First-principles data

Measurements on Al2SiO5 (Pnnm) find a Debye temperature of 838 K (single crystal, from elastic constants, mean sound speed from measured single-crystal elastic constants). We ran r²SCAN on andalusite (Al2SiO5) and found that its max. phonon frequency is 1115 cm^-1, its mean phonon frequency is 526 cm^-1, its Debye temperature θD from the average phonon frequency is 1008 K, its width of the widest forbidden frequency range between phonon bands is 26 cm^-1, its ZPE is 97.7 meV/atom and its specific heat cv at 298 K is 0.753 J g⁻¹ K⁻¹.
When Y2ScSbO7 (space group Imma) is calculated with r²SCAN, the max. phonon frequency is 822 cm^-1, the mean phonon frequency is 356 cm^-1, the Debye temperature θD from the average phonon frequency is 683 K, the width of the widest forbidden frequency range between phonon bands is 7 cm^-1, the ZPE is 66.2 meV/atom and the specific heat cv at 298 K is 0.461 J g⁻¹ K⁻¹.
We ran r²SCAN on ordered Hf0.5Ti0.5O2 (space group P1) and found that its max. phonon frequency is 819 cm^-1, its highest LO phonon frequency at Γ is 810 cm^-1, its mean phonon frequency is 375 cm^-1, its Debye temperature θD from the average phonon frequency is 719 K, its width of the widest forbidden frequency range between phonon bands is 12 cm^-1 and its ZPE is 69.7 meV/atom.
We ran r²SCAN on CdGe2O5 (space group P-1) and found that its max. phonon frequency is 888 cm^-1, its mean phonon frequency is 388 cm^-1, its Debye temperature θD from the average phonon frequency is 744 K, its width of the widest forbidden frequency range between phonon bands is 48 cm^-1, its ZPE is 72.2 meV/atom and its specific heat cv at 298 K is 0.434 J g⁻¹ K⁻¹.
When orthorhombic copper(II) sulfide is calculated with r²SCAN, the max. phonon frequency is 450 cm^-1, the mean phonon frequency is 201 cm^-1, the Debye temperature θD from the average phonon frequency is 385 K, the width of the widest forbidden frequency range between phonon bands is 40 cm^-1, the ZPE is 37.4 meV/atom and the specific heat cv at 298 K is 0.473 J g⁻¹ K⁻¹.
We ran r²SCAN on YNbRh2Bi2 (space group Pmn2_1) and found that its max. phonon frequency is 248 cm^-1, its highest LO phonon frequency at Γ is 248 cm^-1, its mean phonon frequency is 142 cm^-1, its Debye temperature θD from the average phonon frequency is 273 K, its width of the widest forbidden frequency range between phonon bands is 0 cm^-1 and its ZPE is 26.4 meV/atom.
When NaAg3HfSe4 (space group P-43m) is calculated with r2SCAN+rVV10, the max. phonon frequency is 251 cm^-1, the highest LO phonon frequency at Γ is 251 cm^-1, the mean phonon frequency is 123 cm^-1, the Debye temperature θD from the average phonon frequency is 236 K, the width of the widest forbidden frequency range between phonon bands is 61 cm^-1 and the ZPE is 22.9 meV/atom.
We ran r2SCAN+U on CoWO3F2 (space group Cmcm) and found that its max. phonon frequency is 1040 cm^-1, its highest LO phonon frequency at Γ is 1040 cm^-1, its mean phonon frequency is 346 cm^-1, its Debye temperature θD from the average phonon frequency is 664 K, its width of the widest forbidden frequency range between phonon bands is 183 cm^-1 and its ZPE is 64.3 meV/atom.
We ran r²SCAN on Ca2MgPd2 (space group Immm) and found that its max. phonon frequency is 291 cm^-1, its mean phonon frequency is 144 cm^-1, its Debye temperature θD from the average phonon frequency is 277 K, its width of the widest forbidden frequency range between phonon bands is 20 cm^-1, its ZPE is 26.8 meV/atom and its specific heat cv at 298 K is 0.375 J g⁻¹ K⁻¹.
We ran r²SCAN on Zn3ScGaO6 (space group R3m) and found that its max. phonon frequency is 695 cm^-1, its highest LO phonon frequency at Γ is 676 cm^-1, its mean phonon frequency is 346 cm^-1, its Debye temperature θD from the average phonon frequency is 663 K, its width of the widest forbidden frequency range between phonon bands is 0 cm^-1 and its ZPE is 64.3 meV/atom.
We ran r²SCAN on AuSiAs (space group C2) and found that its max. phonon frequency is 437 cm^-1, its highest LO phonon frequency at Γ is 434 cm^-1, its mean phonon frequency is 211 cm^-1, its Debye temperature θD from the average phonon frequency is 405 K, its width of the widest forbidden frequency range between phonon bands is 87 cm^-1 and its ZPE is 39.3 meV/atom.
Experimentally, ZnP2 (α, P41212) has a Debye temperature of 465 K. We ran r²SCAN on zinc diphosphide (ZnP2) (space group Pna2_1) and found that its max. phonon frequency is 476 cm^-1, its mean phonon frequency is 265 cm^-1, its Debye temperature θD from the average phonon frequency is 509 K, its width of the widest forbidden frequency range between phonon bands is 54 cm^-1, its ZPE is 49.4 meV/atom and its specific heat cv at 298 K is 0.502 J g⁻¹ K⁻¹.
When Na2CrTi2Se6 (space group P-1) is calculated with r²SCAN, the max. phonon frequency is 312 cm^-1, the highest LO phonon frequency at Γ is 310 cm^-1, the mean phonon frequency is 158 cm^-1, the Debye temperature θD from the average phonon frequency is 304 K, the width of the widest forbidden frequency range between phonon bands is 0 cm^-1 and the ZPE is 29.4 meV/atom.
We ran r²SCAN on Zr6Co16Ge7 (space group Fm-3m) and found that its max. phonon frequency is 343 cm^-1, its mean phonon frequency is 202 cm^-1, its Debye temperature θD from the average phonon frequency is 387 K, its width of the widest forbidden frequency range between phonon bands is 0 cm^-1, its ZPE is 37.5 meV/atom and its specific heat cv at 298 K is 0.333 J g⁻¹ K⁻¹.
We ran r2SCAN+U on MgCrV(PO4)2F2 (space group P-1) and found that its max. phonon frequency is 1256 cm^-1, its highest LO phonon frequency at Γ is 1221 cm^-1, its mean phonon frequency is 475 cm^-1, its Debye temperature θD from the average phonon frequency is 911 K, its width of the widest forbidden frequency range between phonon bands is 255 cm^-1 and its ZPE is 88.3 meV/atom.
In the lab, Mg2SiO4 (Pnma) shows a Debye temperature of 757 K (forsterite, from elastic constants, from room-temperature mean sound velocity). We ran r²SCAN on forsterite (magnesium orthosilicate) and found that its max. phonon frequency is 1076 cm^-1, its highest LO phonon frequency at Γ is 1076 cm^-1, its mean phonon frequency is 469 cm^-1, its Debye temperature θD from the average phonon frequency is 899 K, its width of the widest forbidden frequency range between phonon bands is 178 cm^-1 and its ZPE is 87.2 meV/atom.
We ran r²SCAN on MgHfRh2 (space group Fm-3m) and found that its max. phonon frequency is 318 cm^-1, its mean phonon frequency is 182 cm^-1, its Debye temperature θD from the average phonon frequency is 349 K, its width of the widest forbidden frequency range between phonon bands is 110 cm^-1, its ZPE is 33.8 meV/atom and its specific heat cv at 298 K is 0.227 J g⁻¹ K⁻¹.
We ran r2SCAN+rVV10 on Ni(C2H8N2)(C2O4) (space group C2/m) and found that its max. phonon frequency is 3485 cm^-1, its highest LO phonon frequency at Γ is 3485 cm^-1, its mean phonon frequency is 1118 cm^-1, its Debye temperature θD from the average phonon frequency is 2145 K, its width of the widest forbidden frequency range between phonon bands is 1338 cm^-1 and its ZPE is 207.9 meV/atom.
We ran r²SCAN on SrCaLaSbO6 (space group Pc) and found that its max. phonon frequency is 688 cm^-1, its highest LO phonon frequency at Γ is 688 cm^-1, its mean phonon frequency is 316 cm^-1, its Debye temperature θD from the average phonon frequency is 605 K, its width of the widest forbidden frequency range between phonon bands is 29 cm^-1 and its ZPE is 58.7 meV/atom.
When CuInW2O8 (space group C2/c) is calculated with r²SCAN, the max. phonon frequency is 875 cm^-1, the mean phonon frequency is 366 cm^-1, the Debye temperature θD from the average phonon frequency is 702 K, the width of the widest forbidden frequency range between phonon bands is 24 cm^-1, the ZPE is 68.1 meV/atom and the specific heat cv at 298 K is 0.335 J g⁻¹ K⁻¹.
We ran r²SCAN on Mg3MnNi2 (space group Fd-3m) and found that its max. phonon frequency is 311 cm^-1, its mean phonon frequency is 203 cm^-1, its Debye temperature θD from the average phonon frequency is 389 K, its width of the widest forbidden frequency range between phonon bands is 0 cm^-1, its ZPE is 37.7 meV/atom and its specific heat cv at 298 K is 0.561 J g⁻¹ K⁻¹.
We ran r2SCAN+U on CoIrF6 (space group R-3) and found that its max. phonon frequency is 638 cm^-1, its highest LO phonon frequency at Γ is 633 cm^-1, its mean phonon frequency is 299 cm^-1, its Debye temperature θD from the average phonon frequency is 574 K, its width of the widest forbidden frequency range between phonon bands is 111 cm^-1 and its ZPE is 55.6 meV/atom.
We ran r²SCAN on Bi5Ir2O12 (space group C2/m) (remark: has imaginary modes; may be too low, without LO-TO splitting) and found that its max. phonon frequency is 623 cm^-1.
When Ba3SeS2 (space group P-3m1) is calculated with r2SCAN+rVV10, the max. phonon frequency is 247 cm^-1, the highest LO phonon frequency at Γ is 247 cm^-1, the mean phonon frequency is 121 cm^-1, the Debye temperature θD from the average phonon frequency is 232 K, the width of the widest forbidden frequency range between phonon bands is 0 cm^-1 and the ZPE is 22.5 meV/atom.
We ran r²SCAN on Tm2Ru2O7 (space group Fd-3m) (remark: may be too low, without LO-TO splitting) and found that its max. phonon frequency is 736 cm^-1.
We ran r²SCAN on ordered Mg0.5Cd0.25Zn0.25S (space group I-42m) and found that its max. phonon frequency is 404 cm^-1, its highest LO phonon frequency at Γ is 404 cm^-1, its mean phonon frequency is 221 cm^-1, its Debye temperature θD from the average phonon frequency is 424 K, its width of the widest forbidden frequency range between phonon bands is 17 cm^-1 and its ZPE is 41.1 meV/atom.
When BiSnIrO6 (space group P-31c) is calculated with r²SCAN (remark: has imaginary modes; may be too low, without LO-TO splitting), the max. phonon frequency is 648 cm^-1.
We ran r²SCAN on Sr4BiO6 (space group R-3c) (remark: may be too low, without LO-TO splitting) and found that its max. phonon frequency is 519 cm^-1.
When Sr3Ca3As4P2 (space group P-62m) is calculated with r2SCAN+rVV10, the max. phonon frequency is 361 cm^-1, the mean phonon frequency is 158 cm^-1, the Debye temperature θD from the average phonon frequency is 303 K, the width of the widest forbidden frequency range between phonon bands is 90 cm^-1, the ZPE is 29.4 meV/atom and the specific heat cv at 298 K is 0.380 J g⁻¹ K⁻¹.
When BaGa4O7 (space group P6_3/m) is calculated with r²SCAN, the max. phonon frequency is 819 cm^-1, the mean phonon frequency is 359 cm^-1, the Debye temperature θD from the average phonon frequency is 688 K, the width of the widest forbidden frequency range between phonon bands is 69 cm^-1, the ZPE is 66.7 meV/atom and the specific heat cv at 298 K is 0.432 J g⁻¹ K⁻¹.
We ran r²SCAN on MgZn7O8 (space group Cm) and found that its max. phonon frequency is 606 cm^-1, its highest LO phonon frequency at Γ is 604 cm^-1, its mean phonon frequency is 329 cm^-1, its Debye temperature θD from the average phonon frequency is 631 K, its width of the widest forbidden frequency range between phonon bands is 51 cm^-1 and its ZPE is 61.2 meV/atom.
In experiments on Ti2AlN (P63/mmc), the Debye temperature is 730 K (polycrystal, from elastic constants, ultrasonic pulse echo). When H-phase Ti2AlN is calculated with r²SCAN, the max. phonon frequency is 618 cm^-1, the mean phonon frequency is 344 cm^-1, the Debye temperature θD from the average phonon frequency is 661 K, the width of the widest forbidden frequency range between phonon bands is 135 cm^-1, the ZPE is 64.1 meV/atom and the specific heat cv at 298 K is 0.574 J g⁻¹ K⁻¹.